Computed values

Formula & Space group & System & Method & Remark & Result & lab value \\
\hline
PbIn$_2$O$_4$ & Ama2 & - & GGA-PBEsol & doubtful & hole mass (harmonic mean over directions) 1.929 m_e & - \\
orthorhombic LaScO3 & Pnma & -2% biaxial strain in the (001) plane & GGA-PBE & - & hole mass (harmonic mean over directions) 0.985 m_e & - \\
ZrPtS$_4$ & C2/m & - & rVV10 & - & hole mass (harmonic mean over directions) 0.854 m_e & - \\
CaPbTi$_2$O$_6$ & P4mm & at p = 10 GPa & GGA-PBE & doubtful & hole mass (harmonic mean over directions) 0.855 m_e & - \\
GeSiO4 & P21212 & - & r²SCAN+rVV10 & doubtful & hole mass (harmonic mean over directions) 1.042 m_e & - \\
KCrP2O7 & C2 & - & GGA-PBE & doubtful & hole mass (harmonic mean over directions) 5.528 m_e & - \\
AlGaAsP & Pmm2 & +2.4% (010) biaxial strain, out-of-plane dimension fixed & r²SCAN+rVV10 & - & hole mass (harmonic mean over directions) 0.236 m_e; energy relative to the unstrained cell 15.00 meV/atom; mean in-plane stress, positive in tension 4.449 GPa & - \\
Ba$_2$ZrTiO$_6$ & P4/mmm & under biaxial strain of +1% in the (100) plane & DFT-LDA & doubtful & hole mass (harmonic mean over directions) 1.245 m_e & - \\
Hf$_2$SiN$_4$ & I$\bar{4}$2d & - & optB86b-vdW & - & hole mass (harmonic mean over directions) 0.968 m_e & - \\
SrCaSn2O6 & I-42m & - & GGA-PBEsol & doubtful & hole mass (harmonic mean over directions) 1.534 m_e & - \\
O3-type NaCrS2 & R-3m & - & GGA-PBE & - & hole mass (harmonic mean over directions) 2.238 m_e; largest spin moment on one atom 2.760 μB & ordered moment 3 μB (O3-type layered, rhombohedral, for Cr, quoted experimental value) \\
LaYTa$_2$O$_8$ & P2 & under biaxial strain of +1.6% in the (001) plane & GGA-PBE & - & hole mass (harmonic mean over directions) 2.598 m_e; energy relative to the unstrained cell 3.778 meV/atom; mean in-plane stress, positive in tension 3.001 GPa & - \\
ilmenite cadmium metastannate & - & - & GGA-PBEsol & doubtful & hole mass (harmonic mean over directions) 2.568 m_e & - \\
InBN$_2$ & P3m1 & with the lattice vectors of GaBN$_2$ & SCAN & - & hole mass (harmonic mean over directions) 0.648 m_e & - \\
PbSnO$_3$ (lead metastannate) & Pm$\bar{3}$m & with the lattice vectors of PbTiO$_3$ & GGA-PBEsol & - & hole mass (harmonic mean over directions) 0.597 m_e & - \\
GaAlO$_3$ & Cm & +3.6% shear deformation between [001] and [010] & GGA-PBE & - & hole mass (harmonic mean over directions) 3.211 m_e; energy relative to the unstrained cell 2.054 meV/atom; shear stress 1.744 GPa & - \\
Be$_2$YN$_2$Cl & P$\bar{6}$m2 & under biaxial strain of +1.6% in the (0001) plane & GGA-PBEsol & doubtful & hole mass (harmonic mean over directions) 1.401 m_e & - \\
Sr$_3$ReH$_7$ & P6$_3$/mmc & - & GGA-PBE & - & hole mass (harmonic mean over directions) 2.332 m_e & - \\
ordered Zr$_{0.75}$Ti$_{0.25}$S$_2$ & Pmm2 & - & GGA-PBEsol & - & hole mass (harmonic mean over directions) 0.400 m_e & - \\
TiO2 & P3221 & +0.8% uniaxial strain along [1-100] & PBEsol+U & doubtful & hole mass (harmonic mean over directions) 1.748 m_e & unstrained TiO2 (anatase, I41/amd): hole mass 0.8 m_e (298 K) \\
α-zinc phosphide & - & under biaxial strain of -0.8% in the (001) plane & GGA-PBE & - & hole mass (harmonic mean over directions) 0.196 m_e; energy relative to the unstrained cell 0.887 meV/atom; mean in-plane stress, positive in tension -1.194 GPa & - \\
Cs$_2$VPbI$_6$ & Fm$\bar{3}$m & - & revPBE & - & hole mass (harmonic mean over directions) 4.118 m_e; largest spin moment on one atom 2.990 μB & - \\
InGaAl8P10 & Cm & - & GGA-PBE & - & hole mass (harmonic mean over directions) 0.479 m_e & - \\
BaCaZr$_2$O$_6$ & P4/mmm & at p = 3 GPa & GGA-PBE & doubtful & hole mass (harmonic mean over directions) 1.266 m_e & - \\